Task: estimate the r2SCAN result for a lead-on-zirconium substitution (15-fold site) in Zr₃AlS (Cmcm, no. 63) (1 of 18 replaced).
Answer: lattice constant a 3.512 Å, lattice constant b 12.25 Å, lattice constant c 9.497 Å, mean distance from the doped site to its 2 nearest neighbours 2.748 Å and change in volume per atom 1.308 %

Task: estimate the r2SCAN+D3(BJ)-ATM result for a neutral vacant indium site (site 2 of 2) in In₂Ga₅PAs₆ (R3m, no. 160) (cell size N_atoms = 42) (remark: doubtful: the moment doesn't fit the electron count, so bands are partly filled on this k-mesh).
Answer: net spin moment of the cell 0.775 μB and largest spin moment on one atom 0.224 μB

Task: estimate the r2SCAN result for a germanium-on-bismuth substitution in Cs₂LaBiSe₄ (P2/m, no. 10) (1 of 4 replaced).
Answer: lattice constant a 7.590 Å, lattice constant b 4.386 Å, lattice constant c 8.754 Å, mean distance from the doped site to its 6 nearest neighbours 2.810 Å and change in volume per atom -1.507 %

Task: estimate the HSE06 result for a neutral Ga vacancy (site 1 of 3) in Mg2NiGa8 (P4/mmm) (33-atom cell).
Answer: density of states within about 0.4 eV of the Fermi level 0.282 states/eV per atom

Task: estimate the optB88-vdW result for a phosphorus-on-tin substitution (site 1 of 2) in CsRbMgSn (Amm2, no. 38) (1 of 8 replaced) (remark: doubtful: it includes the strain energy of another functional's geometry).
Answer: substitution energy -0.51 eV

Q: What does r2SCAN give for SrCaCo₄GaB₃ (C2, no. 5)?
A: The density is 5.628 g/cm³, the mean distance to the nearest neighbour is 2.178 Å, the lattice constant a is 5.731 Å, the lattice constant b is 9.024 Å, the lattice constant c is 5.929 Å and the β of the conventional cell is 116.4 °.

Task: estimate the WC result for Sr substituting for La in LaScB2O6 (R-3) (1 in 4) (remark: doubtful: the moment doesn't fit the electron count, so bands are partly filled on this k-mesh).
Answer: net spin moment of the cell 0.899 μB and largest spin moment on one atom 0.043 μB

Q: What does r2SCAN give for the (110) facet of Pt (I4/mmm, no. 139) (slab thickness = 7.1 Å)?
A: The density of states within about 0.2 eV of the Fermi level is 1.664 states/eV per atom.

Q: What does rev-vdW-DF2 give for HfTiTeS₂Se (P1, no. 1)?
A: The density of states within about 0.4 eV of the Fermi level is 0.312 states/eV per atom and the energy of mixing from HfTiS3Se and HfTiTe3Se in the Cm structure is 23.13 meV/atom.

Measurements on undoped CuSiO3 (dehydrated dioptase, R-3) find a band gap of 3.52 eV (powder, 300 K, UV-VIS reflectance).
Task: estimate the HSE06+D3(BJ) result for Sc substituting for Cu in CuSiO3 (Pmma) (12.5% Sc) (remark: not the ground state; doubtful).
Answer: theoretical widest gap near the Fermi level 3.034 eV

Q: What does AM05 give for a neutral vacant palladium site (site 2 of 3) in Pd₃NiSi₄ (Pm, no. 6) (cell size N_atoms = 32)?
A: The density of states within about 0.4 eV of the Fermi level is 0.299 states/eV per atom.

Task: estimate the r2SCAN result for a zinc-on-aluminum substitution in HfTiAl₄ (F-43m, no. 216) (1 of 32 replaced).
Answer: density of states within about 0.4 eV of the Fermi level 0.369 states/eV per atom

Task: estimate the r2SCAN result for the (001) facet of BaAuGe₂ (Cmcm, no. 63) (slab thickness = 6.7 Å) (remark: doubtful).
Answer: density of states within about 0.2 eV of the Fermi level 0.658 states/eV per atom

Q: What does r2SCAN give for Rh2Ni3 (R-3m)?
A: The lattice constant a is 2.603 Å, the lattice constant c is 31.05 Å, the density is 10.44 g/cm³, the mean distance to the nearest neighbour is 2.533 Å and the shortest distance between two atoms is 2.461 Å.

Task: estimate the HSE06 result for the (110) facet of WMoGe₄ (P4/mmm, no. 123) (slab thickness = 7.0 Å).
Answer: density of states within about 0.2 eV of the Fermi level 0.561 states/eV per atom

Q: What does r2SCAN+SOC give for Si substituting for Ga in LaPt4CuGa2 (R-3m) (1 in 8)?
A: The density of states within about 0.4 eV of the Fermi level is 0.380 states/eV per atom.

Task: estimate the r2SCAN result for neutral antisite indium on the gallium sublattice (next to 1 As and 3 P) in In₄Ga₂P₃As₃ (Pm, no. 6) (cell size N_atoms = 24).
Answer: mean outward shift of the defect site's first shell of neighbours 0.122 Å and largest shift of a host atom 0.152 Å

Task: estimate the r2SCAN result for a rhodium-on-ruthenium substitution in Mg₂RuH₄ (Cmcm, no. 63) (1 of 8 replaced).
Answer: lattice constant a 6.944 Å, lattice constant b 8.389 Å, lattice constant c 4.793 Å, mean distance from the doped site to its 4 nearest neighbours 1.656 Å and change in volume per atom -0.015 %

Task: estimate the r2SCAN result for the (110) facet of V₈Ru (I4/mmm, no. 139) (slab thickness = 18.8 Å).
Answer: theoretical band gap 0.00 eV

Task: estimate the PBEsol+DMFT result for a (110) surface slab of MoMnAs (with a thickness of about 8 Å, orientation given in the ordered crystal's own axes).
Answer: largest lasting moment of a d shell in the paramagnet 1.288 μB, largest instantaneous moment of a d shell 2.353 μB and mass enhancement of the quasiparticles 1.949

Q: What does MACE-MPA-0 (machine-learned potential) give for the (001) facet of CrIr₄ (I4/m, no. 87) (slab thickness = 3.8 Å)?
A: The surface energy is 2.53 J/m2.

Task: estimate the TASK result for a zinc-on-vanadium substitution in zircon-type YVO₄ (1 of 8 replaced).
Answer: net spin moment of the cell 2.984 μB and largest spin moment on one atom 0.563 μB

Q: What does PET-OMat-S (machine-learned potential) give for a calcium-on-tin substitution in RuSn₂ (I4/mcm, no. 140) (1 of 16 replaced)?
A: The substitution energy is -0.44 eV.

Q: What does PBEsol give for NbW₂Ta (Immm, no. 71)?
A: The bulk modulus is 256 GPa.